{"formula": "Lu15MgTi7SbO40", "sg": "P1, triclinic", "xc": "r2SCANh", "cell volume per atom [Å³ per atom]": 13.9}
{"formula": "Ga2AlS4", "sg": "P-3m1, trigonal", "xc": "HSE", "theoretical band gap Eg [eV]": 2.44}
{"formula": "CsBa2TcO6", "sg": "P21/c, monoclinic", "xc": "r²SCAN", "bulk modulus B0 [GPa]": 67}
{"formula": "K3TlTaO3F3", "sg": "I4mm", "xc": "r2SCAN+rVV10", "G [GPa]": 24, "modulus of elasticity in tension [GPa]": 64}
{"formula": "NaLiBaGeO4", "sg": "I-4, tetragonal", "xc": "HSE", "theoretical band gap Eg [eV]": 5.58}
{"formula": "Cd5O2(PO4)2", "sg": "P21/c, monoclinic", "xc": "the study of doping limits (r2SCAN+rVV10, against HSE06's band edges)", "p-type doping limit above the VBM [eV]": 1.19, "n-type doping limit (E_CBM − EF) [eV]": -0.34}
{"formula": "NaTaW3S8", "sg": "P63/mmc", "xc": "r²SCAN", "net magnetic moment μ [μB per atom]": 0.00}
{"formula": "rock-salt SrO", "xc": "r2SCAN, Reuss's bound at 300 K", "r2SCAN Reuss-averaged bulk modulus at 300 K [GPa]": 89.0, "measured": "bulk modulus 91.2 GPa"}
{"formula": "Ga2Ti4O9", "sg": "C2/c, monoclinic", "xc": "r²SCAN", "bulk modulus B0 [GPa]": 139}
{"formula": "KTi3Sb5", "sg": "P6/mmm, hexagonal", "xc": "r2SCAN+rVV10", "density [g/cm^3]": 5.33, "energy relative to competing phases [meV atom⁻¹]": 62, "cohesive energy of the solid [eV per atom]": 3.77, "DOS at EF [per eV per atom]": 0.51}
{"formula": "BaCu2O4", "sg": "Pnma, orthorhombic", "xc": "GGA-PBEsol", "ΔEf [eV per atom]": -1.28}
{"formula": "wurtzite AlP", "sg": "P63mc", "xc": "evGW0", "theoretical band gap Eg [eV]": 3.14, "measured": "AlP (F-43m): band gap 2.45 eV (300 K, indirect)"}
{"formula": "Ni3Ga4", "sg": "R-3m, rhombohedral", "xc": "r²SCAN", "G [GPa]": 42, "modulus of elasticity in tension [GPa]": 116}
{"formula": "NaInP2S6", "sg": "R3, rhombohedral", "xc": "the study of doping limits (r2SCAN+rVV10, against HSE06's band edges)", "p-type doping limit above the VBM [eV]": 0.94, "n-type doping limit (E_CBM − EF) [eV]": 0.73, "lower of the n-type and p-type doping limits [eV]": 0.73}
{"formula": "Ac3BeN3", "sg": "P4/mmm, tetragonal", "xc": "r²SCAN", "G [GPa]": 55, "modulus of elasticity in tension [GPa]": 140}
{"formula": "Sc5O4N2", "sg": "Cmcm", "xc": "r²SCAN", "ΔEf [eV per atom]": -3.08}